Simulation summary

## RbNiF₃ (rubidium nickel fluoride) (space group Pm3̄m)
LDA results
ρ: 5.390 g/cm^3
⟨d_NN⟩: 2.143 Å
lattice parameter along the a axis: 3.957 Å
average of the 6 shortest interatomic distances from the Ni site: 1.979 Å
lab value: a = 4.07 Å (3C perovskite, X-ray diffraction); RbNiF3 (6H, P63/mmc): density 4.74 g/cm³ (powder, X-ray density, X-ray diffraction)

## ordered Ta₀.₇₅Nb₀.₂₅Ge (space group Pmmm)
PBE results
ρ: 10.57 g/cm^3
⟨d_NN⟩: 2.622 Å
lattice parameter along the a axis: 3.719 Å
unit-cell edge length b: 5.265 Å
cell length c: 7.429 Å
average of the 6 shortest interatomic distances from the Ge site: 2.630 Å

## simple cubic tin
PBE results
ρ: 6.697 g/cm^3
⟨d_NN⟩: 3.088 Å
lattice parameter along the a axis: 3.088 Å
average of the 6 shortest interatomic distances from the Sn site: 3.088 Å
lab value: Sn (white tin, I41/amd): density 7.28 g/cm³ (293 K)

## Fe4Co (space group I4/mmm)
PBE results
ρ: 8.112 g/cm^3
⟨d_NN⟩: 2.450 Å
lattice parameter along the a axis: 2.450 Å
cell length c: 19.26 Å
average of the 12 shortest interatomic distances from the Co site: 2.507 Å

## HfTi₅N₆ (space group P6̄m2)
PBE results
ρ: 6.946 g/cm^3
⟨d_NN⟩: 2.149 Å
lattice parameter along the a axis: 2.984 Å
cell length c: 15.56 Å
average of the 6 shortest interatomic distances from the Ti site: 2.144 Å

## In2AlP2Sb (space group I4mm)
PBE results
ρ: 5.143 g/cm^3
⟨d_NN⟩: 2.625 Å
lattice parameter along the a axis: 3.704 Å
cell length c: 20.73 Å
Al-site bond distance averaged over the first neighbor shell: 2.637 Å

## Nb₂MoSi₆ (space group Immm)
PBE results
ρ: 5.758 g/cm^3
⟨d_NN⟩: 2.656 Å
lattice parameter along the a axis: 3.259 Å
unit-cell edge length b: 8.118 Å
cell length c: 9.816 Å
average of the 10 shortest interatomic distances from the Nb site: 2.695 Å

## AgGa4 (space group Ccce)
PBEsol results
ρ: 7.018 g/cm^3
⟨d_NN⟩: 2.627 Å
lattice parameter along the a axis: 5.456 Å
unit-cell edge length b: 11.96 Å
cell length c: 5.609 Å
average of the 8 shortest interatomic distances from the Ag site: 2.683 Å

## Ca₂AlNbS₆ (space group R3)
PBE results
ρ: 2.740 g/cm^3
⟨d_NN⟩: 2.459 Å
lattice parameter along the a axis: 6.427 Å
cell length c: 19.94 Å
Ca-site bond distance averaged over the first neighbor shell: 2.814 Å

## CuSbS2 (space group P3m1)
PBEsol results
ρ: 4.833 g/cm^3
⟨d_NN⟩: 2.345 Å
lattice parameter along the a axis: 3.720 Å
cell length c: 7.153 Å
S-site bond distance averaged over the first neighbor shell: 2.224 Å
lab value: CuSbS2 (chalcostibite, Pnma): density 4.959 g/cm³ (natural mineral, specific gravity)

## MgFe2O4 (space group Fd-3m)
PBE results
remark: not the ground state
ρ: 4.262 g/cm^3
⟨d_NN⟩: 2.011 Å
lattice parameter along the a axis: 8.542 Å
average of the 6 shortest interatomic distances from the Fe site: 2.056 Å
lab value: density 4.52 g/cm³ (spinel, given as specific gravity), a = 8.36 Å (spinel, inversion 0.90)

## MgSnO₂ (space group P4mm)
rVV10 results
ρ: 4.012 g/cm^3
⟨d_NN⟩: 2.071 Å
lattice parameter along the a axis: 3.900 Å
average of the 4 shortest interatomic distances from the Mg site: 2.013 Å

## Fe₃Si (triiron silicide) (space group Pm3̄m)
PBE results
ρ: 7.132 g/cm^3
⟨d_NN⟩: 2.525 Å
lattice parameter along the a axis: 3.571 Å
average of the 12 shortest interatomic distances from the Si site: 2.525 Å
lab value: Fe3Si (D0_3, Fm-3m): density 7.25 g/cm³ (from lattice parameters)

## ordered VW₀.₅Mo₀.₅O₄ (space group P6̄m2)
rev-vdW-DF2 results
ρ: 6.410 g/cm^3
⟨d_NN⟩: 1.996 Å
lattice parameter along the a axis: 2.788 Å
cell length c: 19.61 Å
average of the 3 shortest interatomic distances from the O site: 1.996 Å

## HfNb₃N₄ (space group Pm3̄m)
PBEsol results
ρ: 9.959 g/cm^3
⟨d_NN⟩: 2.203 Å
lattice parameter along the a axis: 4.407 Å
average of the 6 shortest interatomic distances from the Nb site: 2.203 Å

## InScMn₂O₆ (space group P3̄m1), ferromagnetic (0001) planes stacked antiferromagnetically
PBEsol results
ρ: 5.407 g/cm^3
⟨d_NN⟩: 1.962 Å

## TiCoAl2 (space group P3m1)
PBE results
ρ: 4.545 g/cm^3
⟨d_NN⟩: 2.564 Å
lattice parameter along the a axis: 2.863 Å
cell length c: 8.276 Å
average of the 12 shortest interatomic distances from the Co site: 2.674 Å

## PdGe (space group P63/mmc)
PBEsol results
ρ: 7.527 g/cm^3
⟨d_NN⟩: 2.453 Å
lattice parameter along the a axis: 4.312 Å
cell length c: 4.907 Å
average of the 4 shortest interatomic distances from the Pd site: 2.471 Å

## ordered ZnS₀.₂₅Se₀.₂₅Te₀.₅ (space group Cm)
PBEsol results
ρ: 5.365 g/cm^3
⟨d_NN⟩: 2.429 Å
lattice parameter along the a axis: 13.58 Å
unit-cell edge length b: 4.095 Å
cell length c: 7.095 Å
∠(a, c) of the conventional cell: 100.0 °

## Sc₃BSn (space group Pm3̄m)
PBE results
ρ: 4.349 g/cm^3
⟨d_NN⟩: 2.521 Å
lattice parameter along the a axis: 4.656 Å
average of the 12 shortest interatomic distances from the Sn site: 3.292 Å
lab value: a = 4.571 Å (diffraction)

## ScLuAl₂O₆ (space group I4̄2m)
PBE results
ρ: 6.274 g/cm^3
⟨d_NN⟩: 1.940 Å
lattice parameter along the a axis: 5.183 Å
cell length c: 7.289 Å
average of the 12 shortest interatomic distances from the Sc site: 2.601 Å

## B5AsSb4 (space group R3m)
PBEsol results
ρ: 5.988 g/cm^3
⟨d_NN⟩: 2.201 Å
lattice parameter along the a axis: 3.643 Å
cell length c: 44.60 Å
average of the 4 shortest interatomic distances from the B site: 2.231 Å

## MnFePt₆ (space group P4/mmm)
PBEsol results
ρ: 18.42 g/cm^3
⟨d_NN⟩: 2.723 Å
lattice parameter along the a axis: 3.863 Å
cell length c: 7.742 Å
average of the 12 shortest interatomic distances from the Pt site: 2.733 Å

## ScCu3Ga2O6 (space group C2/m)
PBEsol results
ρ: 5.696 g/cm^3
⟨d_NN⟩: 1.880 Å
lattice parameter along the a axis: 5.278 Å
unit-cell edge length b: 9.142 Å
cell length c: 5.959 Å
∠(a, c) of the conventional cell: 107.2 °